First-principles data

WC run on VFePt2 (P4/mmm) (remark: doubtful) finished: density of states within about 0.2 eV of the Fermi level = 0.812 states/eV per atom, mean Fermi velocity = 2.455 10⁵ m/s, spin polarisation near the Fermi level = -88.56 %, largest spin moment on one atom = 2.482 μB
DFT (PBEsol) run on BaSrAuSb (F-43m) (remark: doubtful) finished: mean electronic relative permittivity = 23.33, long-wavelength refractive index (mean over directions) = 4.830
PET-OMAD-S (machine-learned potential) run on monoclinic InAl2GaAs2Sb2 (No. 6) (remark: without LO-TO splitting) finished: top optical phonon = 343 cm⁻¹
DFT-LDA run on orthorhombic TaWV2S8 (No. 25), +2.4% biaxial strain parallel to (010) finished: density of states within about 0.4 eV of the Fermi level = 0.597 states/eV per atom, spin polarisation near the Fermi level = -2.63 %, largest spin moment on one atom = 0.573 μB
r2SCAN meta-GGA run on trigonal La3As2Sb (No. 164) finished: energy of formation = -1.73 eV per atom
r²SCAN+rVV10 run on cubic HfCo2In (No. 225) finished: volume = 14.8 Å³ per atom
PET-OMAD-S (machine-learned potential) run on B7N4P3 (I-4m2), at 4.5 GPa finished: mean lattice thermal conductivity at 300 K = 134.5 W/(m K), lattice thermal conductivity across the c axis at 300 K = 162.9 W/(m K), mean lattice thermal conductivity at 300 K with a single isotope of each element = 147.4 W/(m K)
PET-MAD-S 1.6 (machine-learned potential) run on TaPd2 (C2/m) finished: volume = 15.5 Å³ per atom [measured: TaPd2 (Immm): volume 15.36 Å³/atom (diffraction)]
HSE06 hybrid DFT run on tetragonal PdCuGa4 (No. 123) finished: density of states within about 0.2 eV of the Fermi level = 0.271 states/eV per atom
DFT (PBEsol) run on tetragonal Ni8Al3B (No. 89) finished: volume = 11.1 Å³ per atom
HSE12 run on YZnGa (P63mc), at 12 GPa finished: calculated band gap = 0.00 eV
DFT-LDA run on CuAu-type CuInSe2, -1.5% biaxial strain parallel to (001) finished: energy relative to the unstrained cell = 2.139 meV/atom, mean in-plane stress, positive in tension = -0.973 GPa
MACE-MPA-0 (machine-learned potential) run on tetragonal Ag2HgGeTe4 (No. 82) finished: bulk modulus = 33 GPa
DFT (PBEsol) run on trigonal TiMoGeC3 (No. 156), at the lattice parameters of TiMoSiC3 finished: density of states within about 0.4 eV of the Fermi level = 0.179 states/eV per atom
PET-OMat-S (machine-learned potential) run on trigonal Ba2CaSe3 (No. 164) finished: lowest optical phonon at the zone centre (negative if imaginary) = 59.71 cm⁻¹, mean lattice thermal conductivity at 300 K = 2.837 W/(m K), lattice thermal conductivity across the c axis at 300 K = 2.974 W/(m K), lattice thermal conductivity along the c axis at 300 K = 2.562 W/(m K), mean lattice thermal conductivity at 300 K with a single isotope of each element = 2.882 W/(m K)
PET-OMAD-S (machine-learned potential) run on CsLiTeBrCl5 (P1) finished: bulk modulus = 12 GPa
r²SCAN+D3(BJ) run on tetragonal ScVSi (No. 129) finished: volume = 16.3 Å³ per atom
PBEsol+D3 run on orthorhombic ordered AlP0.25As0.75 (No. 38), P = 4 GPa finished: calculated smallest direct gap = 1.246 eV
QSGW run on cubic ordered Mg0.75Zn0.25O (No. 221), uniaxial ε_[111] = -4.5%, ε⊥ = 0 finished: calculated band gap = 6.55 eV
PET-OMat-S (machine-learned potential) run on tetragonal LuInV2O8 (No. 82) finished: lowest optical phonon at the zone centre (negative if imaginary) = 112.5 cm⁻¹
DFT (PBEsol) run on monoclinic Sn3Pb3S2Se4 (No. 5), -0.5% biaxial strain parallel to (010) finished: volume = 26.2 Å³ per atom
r2SCAN meta-GGA run on tetragonal Pt2Si (No. 139) (remark: without LO-TO splitting) finished: top optical phonon = 327 cm⁻¹
DFT-LDA run on tetragonal ordered AuBr0.5I0.5 (No. 113), P = 1 GPa finished: calculated band gap = 1.03 eV
r²SCAN+rVV10 run on cubic Ca3PbO5 (No. 215) finished: mean electron mass = 0.38 electron masses